Calculated properties

Q: What does DFT-r2SCAN give for BaCd2O3 (Immm)?
A: The lattice constant a is 3.585 Å, the lattice constant b is 4.602 Å, the lattice constant c is 11.66 Å, the density is 7.079 g/cm³, the mean distance to the nearest neighbour is 2.332 Å and the mean distance from Cd to its 5 nearest neighbours is 2.273 Å.

Task: estimate the r²SCAN+rVV10 result for monoclinic HfPt2Se5Te (Cm, monoclinic).
Answer: lattice constant a 14.24 Å, lattice constant b 3.766 Å, lattice constant c 8.374 Å, density 8.372 g/cm³, mean distance to the nearest neighbour 2.544 Å and β of the conventional cell 105.5 °

Task: estimate the HSE06+D3 result for trigonal ordered Ga0.5Al0.5Se0.5S0.5 (P3m1, trigonal).
Answer: lattice constant a 3.668 Å, lattice constant c 8.108 Å, density 3.652 g/cm³, mean distance to the nearest neighbour 2.384 Å and mean distance from Ga to its 4 nearest neighbours 2.451 Å

Task: estimate the DFT-HSE06 result for monoclinic Al4N3P (Cm, monoclinic).
Answer: lattice constant a 12.05 Å, lattice constant b 3.288 Å, lattice constant c 5.697 Å, density 2.993 g/cm³, mean distance to the nearest neighbour 1.955 Å and β of the conventional cell 117.3 °

Q: What does DFT-HSE06 give for Ba2SrO3 (Immm)?
A: The lattice constant a is 3.811 Å, the lattice constant b is 5.411 Å, the lattice constant c is 11.53 Å, the density is 5.729 g/cm³ and the mean distance to the nearest neighbour is 2.654 Å.

Task: estimate the DFT-HSE06 result for In2Si2S3O3 (P1) (+1% uniaxial strain along [001]).
Answer: lattice constant a 5.526 Å, lattice constant b 5.708 Å, lattice constant c 6.214 Å, density 4.124 g/cm³, mean distance to the nearest neighbour 1.910 Å and shortest distance from Si to its first shell of neighbours 1.629 Å

As measured, unstrained Ba2GeO4 (orthorhombic, Pnma) has a density of 5.71 g/cm³.
Task: estimate the DFT-HSE06 result for Ba2GeO4 (I4/mmm) (+1% uniaxial strain along [001]).
Answer: lattice constant a 3.972 Å, lattice constant c 13.17 Å, density 6.575 g/cm³, mean distance to the nearest neighbour 2.148 Å, shortest distance from O to its first shell of neighbours 1.868 Å and longest distance from O to its first shell of neighbours 1.986 Å

Q: What does DFT-PBEsol give for tetragonal intermetallic Ti2Ru3Al (P4/mmm, tetragonal)?
A: The lattice constant a is 3.032 Å, the lattice constant c is 9.019 Å, the density is 8.532 g/cm³ and the mean distance to the nearest neighbour is 2.607 Å.

Task: estimate the DFT-r2SCAN result for SrMgZnGa2 (I-4m2) (+0.75% biaxial strain in the (110) plane).
Answer: lattice constant a 4.406 Å, lattice constant c 11.40 Å, density 4.755 g/cm³, mean distance to the nearest neighbour 2.773 Å, shortest distance from Mg to its first shell of neighbours 2.708 Å and longest distance from Mg to its first shell of neighbours 2.708 Å

Task: estimate the DFT-r2SCAN result for orthorhombic ordered Cd0.5Zn0.5S0.75Te0.25 (Amm2, orthorhombic) (P = 4 GPa).
Answer: lattice constant a 3.977 Å, lattice constant b 8.076 Å, lattice constant c 11.52 Å, density 5.199 g/cm³, mean distance to the nearest neighbour 2.401 Å and mean distance from the Cd site to its 4 nearest neighbours 2.561 Å

Q: What does DFT-r2SCAN give for orthorhombic AgGe2SiP4 (Fmm2, orthorhombic)?
A: The lattice constant a is 7.652 Å, the lattice constant b is 8.345 Å, the lattice constant c is 10.16 Å, the density is 4.148 g/cm³ and the mean distance to the nearest neighbour is 2.312 Å.

Task: estimate the DFT-r2SCAN result for Cd4ZnTe5 (I-4m2).
Answer: lattice constant a 4.569 Å, lattice constant c 32.44 Å, density 5.656 g/cm³ and mean distance to the nearest neighbour 2.788 Å

Task: estimate the DFT-HSE06 result for CsZnInCl6 (P312).
Answer: lattice constant a 6.537 Å, lattice constant c 7.879 Å, density 2.994 g/cm³, mean distance to the nearest neighbour 2.602 Å and mean distance from Cl to its 2 nearest neighbours 2.507 Å

Task: estimate the r²SCAN+D3(BJ) result for trigonal TiPt2Se4Te2 (P-3m1, trigonal) (-2% uniaxial strain parallel to [11-20]).
Answer: lattice constant a 3.787 Å, lattice constant c 16.77 Å, density 8.155 g/cm³, mean distance to the nearest neighbour 2.574 Å, shortest distance from Pt to its first shell of neighbours 2.536 Å and longest distance from Pt to its first shell of neighbours 2.628 Å

Q: What does DFT-r2SCAN give for tetragonal beryllium magnesium cadmium telluride (BeMgCd2Te4) (P-42m, tetragonal) (ε_biax = +0.8% in the (001) plane)?
A: The lattice constant a is 6.374 Å, the lattice constant c is 6.209 Å, the density is 5.059 g/cm³, the mean distance to the nearest neighbour is 2.623 Å, the shortest distance from Te to its first shell of neighbours is 2.503 Å and the longest distance from Te to its first shell of neighbours is 2.835 Å.

Task: estimate the DFT-r2SCAN result for WRu2Ni (P4/mmm).
Answer: lattice constant a 3.821 Å, lattice constant c 3.643 Å, density 13.88 g/cm³, mean distance to the nearest neighbour 2.640 Å, shortest distance from Ru to its first shell of neighbours 2.640 Å and longest distance from Ru to its first shell of neighbours 2.702 Å

Q: What does DFT-PBEsol give for monoclinic ordered Cd0.5Hg0.5BiAs (Pm, monoclinic)?
A: The lattice constant a is 5.381 Å, the lattice constant b is 4.068 Å, the lattice constant c is 7.091 Å, the density is 9.423 g/cm³, the mean distance to the nearest neighbour is 2.840 Å and the β of the conventional cell is 90.51 °.

Measurements on unstrained TaSe2 (1T, P-3m1) find a density of 8.569 g/cm³. Measurements on unstrained TaSe2 (P-3m1) find a = 3.47, c = 6.256 Å (3 K, neutron powder diffraction).
Q: What does r²SCAN+D3(BJ) give for 1T-TaSe2 (P-3m1) (+1% uniaxial strain along [1-100])?
A: The lattice constant a is 3.506 Å, the lattice constant c is 6.266 Å, the density is 8.485 g/cm³, the mean distance to the nearest neighbour is 2.591 Å, the shortest distance from Ta to its first shell of neighbours is 2.591 Å and the longest distance from Ta to its first shell of neighbours is 2.596 Å.

Task: estimate the DFT-r2SCAN result for trigonal scandium zirconium tin carbide (ScZrSnC) (P-3m1, trigonal).
Answer: lattice constant a 3.382 Å, lattice constant c 14.67 Å, density 6.098 g/cm³ and mean distance to the nearest neighbour 2.505 Å

As measured, PbSnS2 (teallite, Pnma) has a density of 6.567 g/cm³ (calculated from X-ray cell).
Task: estimate the r²SCAN+rVV10 result for orthorhombic lead tin sulfide (PbSnS2) (Amm2, orthorhombic).
Answer: lattice constant a 4.146 Å, lattice constant b 4.101 Å, lattice constant c 11.64 Å, density 6.544 g/cm³ and mean distance to the nearest neighbour 2.635 Å

Q: What does DFT-r2SCAN give for WMo (R3)?
A: The lattice constant a is 7.130 Å, the lattice constant c is 8.729 Å, the density is 14.51 g/cm³ and the mean distance to the nearest neighbour is 2.594 Å.

Task: estimate the DFT-HSE06 result for trigonal ordered ScIn0.5Ga0.5O3 (P-3m1, trigonal) (P = 6 GPa).
Answer: lattice constant a 3.332 Å, lattice constant c 12.22 Å, density 5.236 g/cm³, mean distance to the nearest neighbour 2.038 Å, shortest distance from O to its first shell of neighbours 1.924 Å and longest distance from O to its first shell of neighbours 2.185 Å

Task: estimate the DFT-HSE06 result for hexagonal Hf2N2Se (P6_3/mmc, hexagonal) (ε_biax = -0.75% in the (0001) plane).
Answer: lattice constant a 3.588 Å, lattice constant c 13.24 Å, density 10.44 g/cm³, mean distance to the nearest neighbour 2.270 Å, shortest distance from N to its first shell of neighbours 2.116 Å and longest distance from N to its first shell of neighbours 2.172 Å

Q: What does DFT-r2SCAN give for orthorhombic Ca2PF (Pmmn, orthorhombic)?
A: The lattice constant a is 3.885 Å, the lattice constant b is 4.277 Å, the lattice constant c is 10.21 Å, the density is 2.548 g/cm³, the mean distance to the nearest neighbour is 2.611 Å and the mean distance from P to its 7 nearest neighbours is 2.938 Å.